First-principles data

1. monoclinic Cu2 S3 Se1 Si1 Zn1 (Cm): r2SCAN band strength A of the most intense infrared absorption 543 km/mol per formula unit, summed intensity of all IR-active modes per unit volume 14.18 km/mol per Å³, fraction of the total IR intensity in the strongest line 26 %, highest Γ-point phonon frequency without LO–TO splitting 490 cm-1
2. tetragonal Mn1 O6 Sb1 Sr2 (I4/m): r2SCAN band strength A of the most intense infrared absorption 3084 km/mol per formula unit, summed intensity of all IR-active modes per unit volume 70.92 km/mol per Å³, fraction of the total IR intensity in the strongest line 35 %, highest Γ-point phonon frequency without LO–TO splitting 746 cm-1
3. double perovskite La2MgMnO6: r2SCAN band strength A of the most intense infrared absorption 1059 km/mol per formula unit, summed intensity of all IR-active modes per unit volume 81.35 km/mol per Å³, fraction of the total IR intensity in the strongest line 11 %, highest Γ-point phonon frequency without LO–TO splitting 718 cm-1
4. orthorhombic Cd1 Cu1 O4 V1 (Cmcm): r2SCAN+U band strength A of the most intense infrared absorption 1498 km/mol per formula unit, summed intensity of all IR-active modes per unit volume 55.34 km/mol per Å³, fraction of the total IR intensity in the strongest line 31 %, highest Γ-point phonon frequency without LO–TO splitting 839 cm-1
5. Ca2Cu(PO4)2 (P-1): r2SCAN+U+rVV10 band strength A of the most intense infrared absorption 1770 km/mol per formula unit, summed intensity of all IR-active modes per unit volume 46.74 km/mol per Å³, fraction of the total IR intensity in the strongest line 23 %, highest Γ-point phonon frequency without LO–TO splitting 1082 cm-1
6. monoclinic Cu1 O10 P2 Ti2 (P21/c): r2SCAN+U band strength A of the most intense infrared absorption 3501 km/mol per formula unit, summed intensity of all IR-active modes per unit volume 114.41 km/mol per Å³, fraction of the total IR intensity in the strongest line 17 %, highest Γ-point phonon frequency without LO–TO splitting 1160 cm-1
7. monoclinic Co1 Cu2 O5 Si1 (C2/m): r2SCAN+U band strength A of the most intense infrared absorption 873 km/mol per formula unit, summed intensity of all IR-active modes per unit volume 50.83 km/mol per Å³, fraction of the total IR intensity in the strongest line 17 %, highest Γ-point phonon frequency without LO–TO splitting 964 cm-1
8. CuV(PO4)2 (P21/m): r2SCAN+U band strength A of the most intense infrared absorption 2530 km/mol per formula unit, summed intensity of all IR-active modes per unit volume 97.68 km/mol per Å³, fraction of the total IR intensity in the strongest line 19 %, highest Γ-point phonon frequency without LO–TO splitting 1227 cm-1
9. tetragonal Al1 In1 S4 Zn1 (I-4): r2SCAN+rVV10 band strength A of the most intense infrared absorption 675 km/mol per formula unit, summed intensity of all IR-active modes per unit volume 15.81 km/mol per Å³, fraction of the total IR intensity in the strongest line 27 %, highest Γ-point phonon frequency without LO–TO splitting 453 cm-1
10. triclinic ferrous titanate (FeTiO3) (P-1): r2SCAN+U band strength A of the most intense infrared absorption 902 km/mol per formula unit, summed intensity of all IR-active modes per unit volume 113.28 km/mol per Å³, fraction of the total IR intensity in the strongest line 15 %, highest Γ-point phonon frequency without LO–TO splitting 688 cm-1 [lab value: FeTiO3 (ilmenite, R-3): highest zone-centre phonon 681.7 cm⁻¹ (300 K, Raman spectroscopy)]
11. orthorhombic Al1 Cr1 Mg1 S4 (Pnma): r2SCAN band strength A of the most intense infrared absorption 449 km/mol per formula unit, summed intensity of all IR-active modes per unit volume 22.48 km/mol per Å³, fraction of the total IR intensity in the strongest line 15 %, highest Γ-point phonon frequency without LO–TO splitting 496 cm-1
12. monoclinic Ag1 In1 Se3 Zn1 (Cm): r2SCAN+rVV10 band strength A of the most intense infrared absorption 237 km/mol per formula unit, summed intensity of all IR-active modes per unit volume 6.08 km/mol per Å³, fraction of the total IR intensity in the strongest line 25 %, highest Γ-point phonon frequency without LO–TO splitting 234 cm-1
13. monoclinic Ag2 Al2 Se1 Te3 (C2): r2SCAN+rVV10 band strength A of the most intense infrared absorption 575 km/mol per formula unit, summed intensity of all IR-active modes per unit volume 7.93 km/mol per Å³, fraction of the total IR intensity in the strongest line 32 %, highest Γ-point phonon frequency without LO–TO splitting 344 cm-1
14. Zr3SnO8 (I-42m): r2SCAN band strength A of the most intense infrared absorption 3505 km/mol per formula unit, summed intensity of all IR-active modes per unit volume 98.62 km/mol per Å³, fraction of the total IR intensity in the strongest line 26 %, highest Γ-point phonon frequency without LO–TO splitting 717 cm-1